DFT results

CsSrCO3F in P-6m2, no. 187 (biaxial ε∥ = +0.75%, (11-20) plane) was studied in r²SCAN+D3(BJ)-ATM, where its strain energy Es equals 0.568 meV atom⁻¹ and its direction-averaged in-plane stress σip (positive for tension) equals 0.685 GPa.
SrRhZnAl2 in I4mm, no. 107 was studied in HSEsol (remark: without LO-TO splitting), where its ω_max(Γ) equals 314 cm^-1.
Within DFT (PBEsol), Hf2ZrIr6Pt3 in C2/m, no. 12 is found to have a longitudinal wave velocity of the polycrystalline aggregate of 5.132 km s⁻¹, an aggregate shear-wave velocity VS of 2.955 km s⁻¹ and a Debye temperature (elastic) of 393.4 K.
Within DFT (PBEsol), LuBiO3 in R-3, no. 148 (under 6 GPa) (remark: without LO-TO splitting) is found to have an ω_max(Γ) of 575 cm^-1.
Mg2Y3Sc in P4/mmm (-1.5% uniaxial strain along [100]) was studied in hybrid DFT (HSE06), where its mean density of states in a window of roughly ±0.2 eV centred on EF equals 0.924 states/eV per atom.
MgAg2SiTe4 in I-4, no. 82 was studied in DFT (PBEsol) (remark: doubtful: two programs disagree under PBEsol), where its isotropic average of the lattice thermal conductivity tensor at 300 K equals 1.124 W/m·K, its lattice thermal conductivity κL along c at 300 K equals 1.103 W/m·K and its directionally averaged lattice thermal conductivity at 300 K without isotope scattering equals 1.134 W/m·K.
Within PET-OMat-S (machine-learned potential), YZrTi2P2 in I4mm, no. 107 is found to have a second-order elastic constant C44 of 83.47 GPa, a VRH Poisson's ratio of 0.240, a longitudinal wave velocity of the polycrystalline aggregate of 6.377 km s⁻¹, an aggregate shear-wave velocity VS of 3.728 km s⁻¹ and a Debye temperature (elastic) of 472.8 K.
YNiB2 in Amm2, no. 38 was studied in MACE-MPA-0 (machine-learned potential), where its lowest optical phonon frequency at Γ (imaginary shown as negative) equals 136.0 cm^-1.
Within optB88-vdW, TaB in Cmcm (-0.75% uniaxial strain along [001]) is found to have a volume of 11.3 Å^3/atom. As measured, unstrained TaB (Cmcm) has a volume of 11.21 Å³/atom (diffraction).
Sr4Zr3PbO12 in Im-3m, no. 229 was studied in DFT (PBEsol) (remark: doubtful), where its hole conductivity effective mass (directional harmonic mean) equals 1.248 mₑ.
Mn3Pb in P63/mmc, no. 194 was studied in DFT (PBEsol), where its formation energy per atom equals 0.42 eV atom⁻¹.
In2Au2Sn in P-3m1, no. 164 was studied in DFT (PBEsol), where its c-axis resistivity scaling figure of merit (ρ0λ) equals 11.31 10⁻¹⁶ Ω m², its VRH Poisson's ratio equals 0.436, its longitudinal wave velocity of the polycrystalline aggregate equals 2.787 km s⁻¹, its aggregate shear-wave velocity VS equals 0.938 km s⁻¹ and its Debye temperature (elastic) equals 111.4 K.
Within SCAN+rVV10, chalcopyrite copper aluminum disulfide (under 2 GPa) is found to have a calculated Eg^dir of 2.216 eV. Experimentally, CuAlS2 (I-42d) at ambient pressure has a band gap of 3.45 eV.
YRhIn2 in Cmcm (+1.6% biaxial strain in the (100) plane) was studied in r²SCAN+SOC, where its volume equals 21.8 Å^3/atom.
Within HSEsol+SOC, ScHfZr2N in P4/mmm is found to have a mean density of states in a window of roughly ±0.2 eV centred on EF of 0.660 states/eV per atom.
Within DFT (r2SCAN), Ba2Sn in I4/mmm, no. 139 (remark: doubtful: it relaxed to a cell whose proportions differ from the given one's by over 8%) is found to have a volume of 48.7 Å^3/atom.
Within DFT (r2SCAN), Na2RuO2Cl4 in I4/mmm is found to have a density ρ of 2.955 g/cc, an average nearest-neighbor distance of 2.322 angstrom, a unit-cell edge length a of 6.905 angstrom, a c-axis length of 7.561 angstrom and an average Na-site bond length (12 nearest neighbors) of 3.211 angstrom.
Within hybrid DFT (HSE06), Na3BiS4 in I-42m, no. 121 is found to have a second-order elastic constant C33 of 25.14 GPa, a second-order elastic constant C44 of 9.85 GPa, a VRH Poisson's ratio of 0.369, a longitudinal wave velocity of the polycrystalline aggregate of 3.321 km s⁻¹, an aggregate shear-wave velocity VS of 1.513 km s⁻¹ and a Debye temperature (elastic) of 163.5 K.
Within MS1, CdIn2SnO6 in R3, no. 146 (ε = +3% along [1-100], all other strain components zero) is found to have a calculated Eg^dir of 1.260 eV.
PbSi5 in Imm2 was studied in DFT (PBEsol) (remark: without LO-TO splitting), where its ω_max(Γ) equals 494 cm^-1.
Within DFT (r2SCAN), Pd3Au in I4/mmm (-1.5% biaxial strain in the (100) plane) (remark: without LO-TO splitting) is found to have an ω_max(Γ) of 206 cm^-1.
Zr2Pd2LiAg in Amm2, no. 38 was studied in DFT (r2SCAN), where its volume equals 17.6 Å^3/atom.
LiZn2GaS4 in I-42m, no. 121 was studied in DFT (r2SCAN), where its formation energy per atom equals -1.09 eV atom⁻¹.
Zr4AuInN2 in P-6m2, no. 187 was studied in hybrid DFT (HSE06), where its calculated band gap equals 0.00 eV.
InGaAl2N4 in C2/m (at 12 GPa) was studied in hybrid DFT (HSE06) (remark: without LO-TO splitting), where its ω_max(Γ) equals 759 cm^-1.
Within DD-RSH-CAM, nitrogen (N) in C2221, no. 20 is found to have a calculated band gap of 15.44 eV. When N2 (Pa-3) is measured, the optical gap is 8.5 eV (film, 6 K, VUV absorption).
Within DFT (r2SCAN), MgLaPtGe2 in I-4m2, no. 119 is found to have a volume of 20.0 Å^3/atom.
Within DFT (r2SCAN), Y2HfO5 in C2/c is found to have a calculated band gap of 5.16 eV.
Within DFT (PBEsol), NaLi2MoF6 in R-3 (-1.5% uniaxial strain along [0001]) (remark: without LO-TO splitting) is found to have an ω_max(Γ) of 530 cm^-1.
Cu2CdSiS4 in I-42m was studied in DFT (r2SCAN), where its calculated band gap equals 1.41 eV. When Cu2CdSiS4 (wurtz-stannite, Pmn21) is measured, the band gap is 2.45 eV (300 K, indirect).
TaCuIrAl in Pmmm was studied in DFT (r2SCAN), where its volume equals 14.7 Å^3/atom.
AlYZn4 in P6/mmm, no. 191 was studied in DFT (r2SCAN), where its density ρ equals 6.044 g/cc, its average nearest-neighbor distance equals 2.617 angstrom, its unit-cell edge length a equals 4.230 angstrom, its c-axis length equals 6.690 angstrom and its average Al-site bond length (14 nearest neighbors) equals 2.902 angstrom.